Janus PtSSe (P3m1), sheet, 3 layers | DFT (r2SCAN) (remark: doubtful) | ionization potential (IP): 5.8 eV
W₂NbS₆ (#8), two-dimensional structure, N = 2 layers | r²SCAN+rVV10 | density of electronic states g(E) within roughly 0.2 eV on either side of the Fermi level: 0.346 states/eV per atom
TbYNi4 (F-43m) | DFT-PBEsol | lattice constant a: 7.050 Å
AlInO₃ (#161), germanium incorporated on the indium sublattice (Ge_In), on 1 of 8 sublattice sites | DFT-PBEsol | lattice constant a: 5.140 Å | lattice constant c: 13.34 Å | ⟨dNN⟩ (dopant site, 6-fold coordination): 2.080 Å | change in cell volume per atom: -0.364 %
HfZrN2 (P4/mmm) | SevenNet-0 (machine-learned potential) | lowest Γ-point phonon frequency excluding acoustic modes (imaginary reported as negative): -39.91 cm-1
Ga₂InAl₃TeSe₅, two-dimensional structure | hybrid DFT (HSE06) (remark: doubtful: it includes the strain energy of another functional's geometry) | mixing energy relative to isostructural In₄Ga₂TeSe₅ and Al₄Ga₂TeSe₅ sheets: -2.076 meV/atom
WIrO4 (Cmmm), (100) surface, 9.8 Å film | DFT-PBE | density of electronic states g(E) within roughly 0.2 eV on either side of the Fermi level: 0.583 states/eV per atom
Sc₂BiN₃ (010) (#71), film 4.8 angstroms in thickness | DFT-PBE | CBM depth below vacuum: 1.9 eV
Ni₇PdGe₄Si₄ (#6) | MACE-MPA-0 (machine-learned potential) | isotropic shear modulus μ (Hill approximation): 60.31 GPa | VRH Young's modulus: 158.8 GPa | Poisson's ratio (Voigt–Reuss–Hill average): 0.316
Mg4SSe3 (R3m), (11-20) surface, 10.3 Å film | hybrid DFT (HSE06) | CBM depth below vacuum: 3.0 eV
PdTiSi₂ (100) (#31), film 3.9 angstroms in thickness | DFT (LDA) (remark: doubtful: it includes the strain energy of another functional's geometry) | surface energy per unit area: 1.6 J/m^2
diamond cubic silicon (111) (#227), H-terminated 12.5 Å slab | DFT-PBEsol | ionization potential (IP): 4.7 eV
lead difluoride (#71), gallium incorporated on the lead sublattice (Ga_Pb), +1.6% biaxial strain in the (110) plane, 1/8 doping | HSE06@PBE | computed largest gap near EF: 2.579 eV | computed ε(lowest unoccupied) − ε(highest occupied): 1.709 eV | largest atomic spin magnetic moment: 0.347 μB [measured: undoped PbF2 (CaF2 type, Fm-3m): band gap 5.0 eV (approximate)]
ordered Cd₀.₅Zn₀.₅Se₀.₂₅Te₀.₇₅ (11-20) (#160), film 6.7 angstroms in thickness | SevenNet-l3i5 (machine-learned potential) | surface energy per unit area: 0.2 J/m^2
ordered BeZn₃S₃Te₀.₅Se₀.₅ (#6) | DFT-PBEsol | lattice constant a: 6.558 Å | cell length b: 3.790 Å | lattice constant c: 12.65 Å
C (R-3m), sheet, 1 layer | PBE+D2 | E_vac − EF: 4.2 eV [measured: C (graphene monolayer, P63/mmc): work function 4.65 eV (monolayer, ultraviolet photoemission spectroscopy)]
Pb₂Rh₃Se₂ (#166), arsenic incorporated on the lead sublattice (As_Pb) (6-fold site), on 1 of 8 sublattice sites | DFT-PBEsol | substitution energy: 0.5 eV
AlCoW (0001) (#151), film 8.5 angstroms in thickness | DFT (LDA) | density of electronic states g(E) within roughly 0.2 eV on either side of the Fermi level: 0.676 states/eV per atom
ordered TiSi₀.₇₅Ge₀.₂₅ (#69), antimony incorporated on the germanium sublattice (Sb_Ge), on 1 of 4 sublattice sites | DFT-PBE | lattice constant a: 7.298 Å | cell length b: 7.593 Å | lattice constant c: 8.869 Å | ⟨dNN⟩ (dopant site, 12-fold coordination): 2.883 Å | change in cell volume per atom: 2.548 %
ordered BiSeI₀.₇₅Br₀.₂₅ (#6) | DFT (r2SCAN) | mean interatomic distance between iodine and its 2 nearest neighbouring atoms: 3.229 Å | mean interatomic distance between bromine and its 2 nearest neighbouring atoms: 3.050 Å
WSeS (P-6m2), Bi substituting for S (site 2 of 2), 1 in 12 | PET-OMat-S+D3(BJ) (machine-learned potential) | substitution energy: 2.5 eV
AgCa (#63), neutral missing calcium atom (v_Ca), 24-atom supercell | DFT-PBE | avg. 1NN radial relaxation around the defect (+ outward, − inward): 0.033 Å | maximum host-atom displacement Δr_max: 0.108 Å
Pd₂CaP₂ (100) (#139), film 8.2 angstroms in thickness | DFT-PBE | computed bandgap: 0.0 eV [measured: bulk Pd2CaP2 (ThCr2Si2 type, I4/mmm): band gap 0 eV (a metal, no gap)]
ordered Si₀.₇₅Ge₀.₂₅ (#115) | DFT-PBEsol | ΘD (elastic): 517.6 K